Calculated properties

CdGa2GeN4 (I-4), neutral Ga vacancy (site 1 of 2), 32-atom cell
functional: DFT-PBEsol
maximum atom-resolved spin moment: 0.189 μ_B

VTaMoNbO8 (Cmm2)
functional: DFT-PBE
maximum atom-resolved spin moment: 1.802 μ_B

FeCrO₄, 2D slab
functional: DFT-PBEsol
maximum atom-resolved spin moment: 1.943 μ_B

Co₃ZnF₈ (P2/m)
functional: LDA+U
maximum atom-resolved spin moment: 2.725 μ_B

CdZnO₂ (P4̄m2), V_Zn[0] center, 32-atom host supercell
functional: DFT-r2SCAN
maximum atom-resolved spin moment: 0.228 μ_B

tolbachite (CuCl₂), 2D slab, number of layers: 1
functional: PBE0
maximum atom-resolved spin moment: 0.656 μ_B

TiVO₄(100) (Pmn2₁), 5.6 Å thick
functional: PBE+U
maximum atom-resolved spin moment: 0.976 μ_B

Cs2Mg2Br3I3 (Pm), Te substituting for I (site 1 of 3), 11.1% Te
functional: DFT-PBEsol
maximum atom-resolved spin moment: 0.356 μ_B

tetragonal LiH₂N, C_N center, 25% C substitution
functional: DFT-PBEsol
remark: doubtful: two programs disagree under PBEsol
maximum atom-resolved spin moment: 0.395 μ_B

Fe3P (I-4)
functional: DFT-HSE06
maximum atom-resolved spin moment: 3.015 μ_B
observed: ordered moment 1.25 μB (Fe3P type, for Fe, Fe(III) site, neutron diffraction)

ScInN2 (P3m1), neutral Sc vacancy, under -2% of biaxial strain in the (0001) plane, 36-atom cell
functional: DFT-r2SCAN
maximum atom-resolved spin moment: 0.617 μ_B

MnSe (C2/m), neutral Se interstitial, under +2% of biaxial strain in the (11-20) plane, 36-atom cell
functional: DFT-PBEsol
maximum atom-resolved spin moment: 4.045 μ_B

NaCrSe₂ (R3̄m)
functional: DFT-PBEsol
maximum atom-resolved spin moment: 2.822 μ_B
observed: ordered moment 2.36 μB (for Cr, powder neutron diffraction)

rock-salt RbCl (Fm-3m), neutral Cl interstitial, 32-atom cell
functional: AM05
maximum atom-resolved spin moment: 0.404 μ_B

CdMnCl₄ (C2/m), 2D slab, layer count 2
functional: DFT (LDA)
maximum atom-resolved spin moment: 4.300 μ_B

V2CoNiSi2 (P-4m2), neutral Co interstitial, 24-atom cell
functional: DFT-r2SCAN
maximum atom-resolved spin moment: 1.450 μ_B

AgBiMo₂O₈ (I4̄), Cuᵢ[0] center, 24-atom host supercell
functional: DFT-r2SCAN
maximum atom-resolved spin moment: 0.145 μ_B

Mn₂SeTe (P6̄m2)
functional: DFT-PBEsol
maximum atom-resolved spin moment: 3.769 μ_B

Na₂NiTiO₄ (P2/m), V_Na[0] center (site 1 of 2), 32-atom host supercell
functional: DFT-PBE
remark: doubtful: the cell's symmetry or starting geometry may have kept it from a lower structure
maximum atom-resolved spin moment: 1.470 μ_B

ScAlO₃ (R32), Mg_Al center, 25% Mg substitution
functional: DFT-PBEsol
maximum atom-resolved spin moment: 0.095 μ_B

VF2 (P42/mnm)
functional: DFT (LDA)
maximum atom-resolved spin moment: 3.046 μ_B

CdSnF₆ (R3̄), Cd_Sn[0] center, 32-atom supercell at +1.2% (0001) epitaxial strain
functional: DFT-r2SCAN
maximum atom-resolved spin moment: 0.306 μ_B

WVS₃Se (P3m1), Bi_Se center, site fraction 1/4
functional: r²SCAN+rVV10
maximum atom-resolved spin moment: 0.708 μ_B

CrOCl (Pmmn)
functional: PBEsol+U
maximum atom-resolved spin moment: 3.011 μ_B

hexagonal Gd2O3 (P-3m1), (0001) surface, 5.8 Å film
functional: HSE06+D3(BJ)
maximum atom-resolved spin moment: 6.849 μ_B

B1 NaF, Hᵢ[0] center, 32-atom host supercell
functional: DFT-PBEsol
remark: doubtful
maximum atom-resolved spin moment: 0.345 μ_B

Cs₂MoTlF₆(110) (Fm3̄m), 10.1 Å thick
functional: DFT-PBE
maximum atom-resolved spin moment: 1.680 μ_B

Rb₂MnS₂ (Ibam)
functional: DFT-PBE
remark: not the ground state
maximum atom-resolved spin moment: 4.075 μ_B

MnPS₃ (C2/m)
functional: DFT-PBE
remark: not the ground state
maximum atom-resolved spin moment: 4.157 μ_B
observed: ordered moment 4.43 μB (monoclinic layered, antiferromagnetic, for Mn, neutron powder diffraction)

lonsdaleite (C) (P63/mmc), neutral C vacancy, 72-atom cell
functional: r²SCAN+rVV10
maximum atom-resolved spin moment: 0.327 μ_B

BP, O_P center in a sheet, site fraction 1/16
functional: HSEsol
maximum atom-resolved spin moment: 0.088 μ_B

FeOCl (Pmmn), 2D slab, number of layers: 1
functional: LDA+U
remark: not the ground state
maximum atom-resolved spin moment: 4.213 μ_B